We ran hybrid DFT (HSE06) on a two-dimensional crystal of ScSb₃SeTe₅ and found that its calculated electronic band gap is 1.15 eV. When the (110) zircon-type HfSiO₄ surface (4.6 Å film) is calculated with HSE06@PBE, the calculated electronic band gap is 5.79 eV. As measured, bulk HfSiO4 (amorphous) has a band gap of 6.0 eV. We ran r2SCAN+rVV10 on NiPt₃O₈ (space group #164) and found that its calculated electronic band gap is 0.80 eV. When ordered Ge₀.₅Si₀.₅O₂ (space group #20) is calculated with PBE+D3(BJ), the calculated electronic band gap is 3.96 eV. When the (010) ordered In₀.₂₅Ga₀.₂₅Al₀.₅N surface (space group #8) (6.5 Å film) is calculated with PBE0@PBE, the calculated electronic band gap is 3.38 eV. We ran B3LYP on ordered SrHf₀.₂₅Ti₀.₂₅Zr₀.₅O₃ (space group #83) and found that its calculated electronic band gap is 4.55 eV. We ran PBE0@PBE on a (110) thin film of SrCa₂F₆ (about 10 Å thick ({111} on the underlying cubic axes), with Cl for the outermost F) and found that its calculated electronic band gap is 7.58 eV. We ran hybrid DFT (HSE06) on SrVN₂ (space group #14) and found that its calculated electronic band gap is 1.29 eV. When the (10-11) surface of GeBi2Se2Te2 (space group R-3m) (7.1 Å film) is calculated with DFT (PBEsol), the calculated electronic band gap is 0.00 eV. We ran DFT (r2SCAN) on ordered Sc₀.₇₅Al₀.₂₅N (space group #139) and found that its calculated electronic band gap is 0.75 eV. When CuAlTe₂ (space group #122) is calculated with RPBE, the calculated electronic band gap is 1.10 eV. Measurements on it find a band gap of 2.06 eV (chalcopyrite, 300 K). We ran revPBE on the (001) surface of Fe4Co (space group C2/c) (4.4 Å film) (remark: doubtful) and found that its calculated electronic band gap is 0.00 eV. We ran DFT (PBEsol) on YSc₃In₂P₅N (space group #12) and found that its calculated electronic band gap is 0.00 eV. When the (11-20) Li₂CdSnGe₂ surface (space group #160) (4.5 Å film) is calculated with DFT (PBEsol), the calculated electronic band gap is 0.18 eV. We ran DFT (r2SCAN) on the (010) GeZrO₄ surface (space group #65) (10.0 Å film) and found that its calculated electronic band gap is 1.19 eV. When the (100) ordered CdS₀.₈Se₀.₂ surface (space group #44) (4.2 Å film) is calculated with DFT (PBEsol), the calculated electronic band gap is 2.03 eV. We ran hybrid DFT (HSE06) on the (110) Pb₄CdTe₅ surface (space group #87) (14.2 Å film) and found that its calculated electronic band gap is 1.23 eV. We ran r2SCAN+rVV10 on a (100) thin film of W₂Ga₅ (about 14 Å thick) and found that its calculated electronic band gap is 0.00 eV. When the (010) ordered Mg₀.₂₅Cd₀.₇₅S surface (space group #11) (7.6 Å film) is calculated with DFT (PBEsol), the calculated electronic band gap is 0.52 eV. When the (10-10) YSc₂N₃ surface (space group #164) (5.6 Å film) is calculated with PW91, the calculated electronic band gap is 0.00 eV. We ran DFT (LDA) on the (001) Pt2Mo-type VNi₂ surface (11.4 Å film) and found that its calculated electronic band gap is 0.00 eV. We ran DFT (LDA) on a two-dimensional crystal of ordered AlTe₀.₅Se₀.₃₇₅S₀.₁₂₅ and found that its calculated electronic band gap is 1.58 eV. When the (001) ZnSnO₃ surface (space group #12) (7.7 Å film) is calculated with HSE06@PBE, the calculated electronic band gap is 3.10 eV. When ZnSnO3 (phase not stated) is measured, the band gap is 3.5 eV (1e+20 carriers per cm³). When PbSbO2Cl (space group Cmcm) is calculated with hybrid DFT (HSE06), the calculated electronic band gap is 2.86 eV. When a two-dimensional crystal of Al₄TeSeO₂ is calculated with MS2 (remark: doubtful: the gap is so narrow that the bands may be crossed or inverted), the calculated electronic band gap is 0.07 eV. We ran DFT (LDA) on SnBiSbTe₄ (space group #166) and found that its calculated electronic band gap is 0.38 eV. When a two-dimensional crystal of rhombohedral MoS₂ (2 layers) is calculated with GLLB-SC, the calculated electronic band gap is 1.65 eV. We ran PBE+D3(BJ) on a sheet of Ga2TeSe (space group P-3m1) (2 layers) and found that its calculated electronic band gap is 1.06 eV. When GaTe0.5Se0.5 (alloy, monoclinic, C2/m) is measured, the band gap is 1.8 eV (nanostructure, photoluminescence). When a two-dimensional crystal of InS (space group #194) (2 layers) is calculated with PBE+D3(BJ), the calculated electronic band gap is 1.39 eV. Experimentally, bulk InS (Pnnm) has a band gap of 1.9 eV (single crystal, 300 K, optical measurements). When the (110) AlN surface (space group #216) (9.3 Å film) is calculated with DFT (r2SCAN), the calculated electronic band gap is 3.05 eV. As measured, bulk AlN (zinc blende, F-43m) has a band gap of 5.34 eV (indirect). When Ge₂Sc₂Te₅ (space group #8) is calculated with hybrid DFT (HSE06), the calculated electronic band gap is 1.34 eV. When LiSbO₃ (space group #148) is calculated with PBE+D3(BJ), the calculated electronic band gap is 2.87 eV.